AgMnTiS4 (space group Imma), substitutional Pt on the Ag site, substituted fraction x = 1/4 by hybrid DFT (HSE06) (remark: doubtful: it includes the strain energy of another functional's geometry) -> substitutional energy 0.9 eV
TaCu(101) slab (space group P4/nmm), thickness t = 10.4 Å by hybrid DFT (HSE06) (remark: doubtful: it includes the strain energy of another functional's geometry) -> specific surface energy 2.4 J/m²
Mo7W2Ir3Pt3Al9 (space group P1) by hybrid DFT (HSE06) -> calculated VBM–CBM gap 0.0 eV
Sr2Sc2O5(010) slab (space group C2/m), thickness t = 8.2 Å by r2SCAN+rVV10 -> specific surface energy 1.2 J/m²
Zr4C3P (space group R-3m) by DFT (r2SCAN) -> unit-cell edge length a 3.408 angstrom, lattice constant c 34.27 angstrom, theoretical density 6.240 g/cc, average distance from each atom to its closest neighbor 2.372 angstrom, minimum distance between any two atoms 2.311 angstrom
Ta2Au(100) slab (space group Fmmm), thickness t = 9.1 Å by DFT (r2SCAN) -> DOS within ~0.2 eV of E_F 0.878 states/eV per atom
HgZn3STe3 (space group Amm2), (010) surface, 8.5 Å film by hybrid DFT (HSE06) -> calculated VBM–CBM gap 1.1 eV
SrMnSi (space group P4/nmm) by DFT (r2SCAN) -> elastic tensor component C44 16.90 GPa, maximum local spin moment 2.716 Bohr magnetons
RbNiInCl6(11-20) slab (space group P312), thickness t = 12.7 Å by DFT (PBEsol) -> E_vac − E_CBM 5.5 eV
vacancy-ordered double perovskite Rb2ZrCl6(111) slab (space group Fm-3m), thickness t = 17.5 Å by DFT-LDA -> calculated VBM–CBM gap 3.6 eV
Sc4Pt3Ag (space group R-3m) by DFT (r2SCAN) -> unit-cell edge length a 4.679 angstrom, lattice constant c 22.97 angstrom
Sr2Ti2AsSbOF2 (space group I4mm) by SevenNet-0 (machine-learned potential) -> Voigt–Reuss–Hill shear modulus 31.35 GPa, Hill Young's modulus E_H 82.14 GPa, elastic tensor component C11 155.7 GPa, elastic tensor component C12 72.66 GPa, elastic tensor component C13 45.20 GPa, elastic tensor component C33 73.38 GPa
ZrMoO4 (space group Cmmm) by DFT (PBEsol) (remark: without LO-TO splitting) -> highest phonon wavenumber at q = 0 (without LO–TO splitting) 749 cm-1
Pd5In2Ge (space group Pbam), substitutional Si on the In site, substituted fraction x = 1/8 by hybrid DFT (HSE06) -> substitutional energy 0.1 eV
Hf6NS (space group P-31c), neutral interstitial Kr atom, 32-atom supercell by DFT (r2SCAN) -> largest atomic shift in the host crystal 0.290 angstrom
ScAl2(11-20) slab (space group P6/mmm), thickness t = 11.1 Å by hybrid DFT (HSE06) (remark: doubtful: it includes the strain energy of another functional's geometry) -> specific surface energy 1.3 J/m²
ordered Cs1.5K0.5In3 (space group I-4m2) by LDA+SOC -> atomic volume 36 Å^3/atom
cubic BaZrO3 (space group Pm-3m), Pd substituting for Zr, 1 in 8 by hybrid DFT (HSE06) -> calculated maximum gap around the Fermi energy 2.793 eV, calculated energy gap between occupied and unoccupied states 2.793 eV; vs measured: undoped BaZrO3 (perovskite, Pm-3m): band gap = 5.0 eV (powder, optical spectroscopy)
Co7Ag (space group P1), substitutional Au on the Ag site, substituted fraction x = 1/4 by DFT (r2SCAN) -> DOS within ~0.4 eV of E_F 0.790 states/eV per atom, spin polarization near the Fermi level -66.13 %, net spin magnetization integrated over the cell 50.46 Bohr magnetons, maximum local spin moment 1.943 Bohr magnetons
TiFe2Co5 (space group I4/mmm) by optPBE-vdW (remark: doubtful: it includes the strain energy of another functional's geometry) -> ΔH_f -0.1 eV per atom
CaPtGeSi2(100) slab (space group I4mm), thickness t = 12.8 Å by hybrid DFT (HSE06) -> calculated VBM–CBM gap 0.0 eV
BaAg4As2(001) slab (space group P4_2/mnm), thickness t = 4.3 Å by hybrid DFT (HSE06) -> calculated smallest direct gap 1.599 eV
MgScCrS4 (space group Imma), substitutional Zr on the Sc site, substituted fraction x = 1/4 by TM (remark: doubtful: the moment doesn't fit the electron count, so bands are partly filled on this k-mesh) -> net spin magnetization integrated over the cell 12.56 Bohr magnetons, maximum local spin moment 3.023 Bohr magnetons
Na2LaYSe4 (space group P2/m), neutral antisite La on the Y sublattice, relative to the pure elements, supercell of 32 atoms by N12 (remark: doubtful: it includes the strain energy of another functional's geometry) -> defect formation energy -0.4 eV
CrFe3Sb4(10-10) slab (space group P-3m1), thickness t = 6.8 Å by hybrid DFT (HSE06) -> net spin moment 1.5 Bohr magnetons per atom
Y4SeS2(11-20) slab (space group R-3m), thickness t = 3.8 Å by DFT (PBEsol) -> workfunction 3.0 eV
IrSiTe(100) slab (space group P2_1/c), thickness t = 5.8 Å by TASK -> E_vac − E_VBM 5.2 eV
Nb2Au12ZnNi (space group I4/mmm) by PET-OMat-S (machine-learned potential) -> Debye temperature from elastic constants 143.5 K
HfSe3 (space group P2_1/m), substitutional vanadium on the Hf site, substituted fraction x = 1/8 by PBEsol+DMFT -> max. long-lived d moment (PM state) 1.211 Bohr magnetons, maximum short-time (τ = 0) d-shell moment 2.006 Bohr magnetons
thortveitite (Sc2Si2O7), substitutional As on the Si site, substituted fraction x = 1/8 by r2SCAN+D3(BJ)-ATM -> substitutional energy 7.4 eV
Hf5N2 (space group P-1), Ti substituting for Hf (site 3 of 3), 1 in 20 by DFT (r2SCAN) -> unit-cell edge length a 5.471 angstrom, lattice parameter b 6.079 angstrom, lattice constant c 7.608 angstrom, ⟨d⟩ from the doped site to its 3 NNs 2.166 angstrom, relative change in mean atomic volume -1.007 %
2H-ScCuO2 (space group P63/mmc), Na substituting for Cu, 1 in 8 by DFT (r2SCAN) -> substitutional energy -1.2 eV